Ga₂Hg₂Sr (P4/nmm), -2% isotropic strain within the (110) plane; r²SCAN; strain energy: 6.479 meV atom⁻¹; average in-plane stress (σxx + σyy)/2 (tensile > 0): -1.939 GPa
Nb₂O₅ (Pmma), -2% isotropic strain within the (001) plane; r²SCAN; average volume per atom: 12.1 Å3/atom [observed: unstrained Nb2O5 (C2/c): volume = 11.91 Å³/atom (diffraction)]
Al₃Hf₄Ti (Fmmm), +1.5% isotropic strain within the (001) plane; GGA-PBEsol; average volume per atom: 18.8 Å3/atom
AlBNa₂Se₄ (I-4); r²SCAN; computed bandgap energy: 3.35 eV
AsRuSr (P4/nmm); rVV10+SOC; computed bandgap energy: 0.00 eV
Ta2Ni3PdAu2 (Ibam), Ibam order with 25% unlike pairs; HISS; electronic density of states near the Fermi level (within about 0.4 eV): 0.452 states/eV per atom
ordered Mg₀.₅Cd₀.₅ (R-3m); GGA-PBEsol; isotropic aggregate VP: 3.594 km s⁻¹; aggregate shear-wave velocity VS: 1.733 km s⁻¹; Debye temperature from elastic constants: 209.3 K
CuPtCo2O4 (P2/c), at 6 GPa; r²SCAN; unit-cell parameter a: 6.047 Å; b: 5.569 Å; cell parameter along the c axis: 4.829 Å; D_calc: 9.331 g/cc; mean nearest-neighbour (NN) spacing: 1.891 Å; shortest Cu nearest-neighbour distance: 1.908 Å
AlMn (Pm-3m), +1% isotropic strain within the (110) plane; SevenNet-l3i5 (machine-learned potential); strain energy: 1.649 meV atom⁻¹; average in-plane stress (σxx + σyy)/2 (tensile > 0): 1.982 GPa
Pt2AgSn4 (R-3m); PET-MAD-S 1.6 (machine-learned potential) (remark: without LO-TO splitting); highest optical phonon frequency at Γ: 163 cm⁻¹
Fe₃NiPt₂ (C2/m), at 3 GPa; GGA-PBEsol; unit-cell parameter a: 12.83 Å; b: 2.629 Å; cell parameter along the c axis: 4.484 Å; D_calc: 13.60 g/cc; mean nearest-neighbour (NN) spacing: 2.529 Å; shortest Ni nearest-neighbour distance: 2.534 Å
AgLaSiZn₂ (Imm2); r²SCAN; E_form: -0.45 eV per atom
MgS₃Ti (C2/c); GGA-PBEsol; E_form: -1.22 eV per atom
V2MoFe (Fm-3m); OFR2; average volume per atom: 12.7 Å3/atom
CoFe₄Ni₃ (C2); PET-OMat-S (machine-learned potential); Hill shear modulus: 58.42 GPa; Young's modulus (Voigt–Reuss–Hill average): 155.9 GPa; Poisson's ratio (Hill): 0.335; isotropic aggregate VP: 5.269 km s⁻¹; aggregate shear-wave velocity VS: 2.628 km s⁻¹; Debye temperature from elastic constants: 391.8 K
ordered Y₂Hf₁.₅Zr₁.₅O₉ (Cm); MS2; harmonic mean of the directional hole effective masses: 1.332 m_0
AsBMnO (Pmc2₁), at 6 GPa; PBEsol+U; net magnetic moment μ: 0.00 μB/atom
Ne (Fm-3m); rVV10; electron band mass: 0.77 m_0 [observed: Ne (solid, Fm-3m): electron mass = 0.5 m_e (from Wannier series of methyl iodide impurity, impurity absorption spectra)]
Ge₂Si (I4/mmm), MoSi₂-type starting geometry; r²SCAN; computed bandgap energy: 0.00 eV
ordered TaVSi₂As₁.₅P₀.₅ (I4mm); r²SCAN+SOC; electronic density of states near the Fermi level (within about 0.4 eV): 0.243 states/eV per atom
Sn₂Ta (P6₄22); MACE-MPA-0 (machine-learned potential); E_form: 0.11 eV per atom
AuSn (R-3m); DFT-LDA (remark: doubtful: it includes the strain energy of another functional's geometry); E_form: -0.14 eV per atom [observed: AuSn (P63/mmc): formation enthalpy = -30.5 kJ/mol (at 273 K, by metal solution calorimetry)]
AlF₆Tl (R-3); r²SCAN; elastic stiffness constant C33: 93.49 GPa; elastic stiffness constant C44: 52.23 GPa; isotropic aggregate VP: 3.638 km s⁻¹; aggregate shear-wave velocity VS: 2.288 km s⁻¹; Debye temperature from elastic constants: 322.0 K
Fe₆N₂NiPt (P4/mmm), P4/mmm site ordering, fraction of unlike pairs = 67%; r²SCAN; computed bandgap energy: 0.00 eV